Calculations on CdMg3O6Zn2 in P3m1 with DFT-PBE yield an average volume per atom of 13.0 A^3/atom.

With vdW-DF-C09, we obtain for GeS in R3m an average volume per atom of 20.0 A^3/atom. When GeS (Pnma) is measured, the volume is 20.48 Å³/atom (diffraction).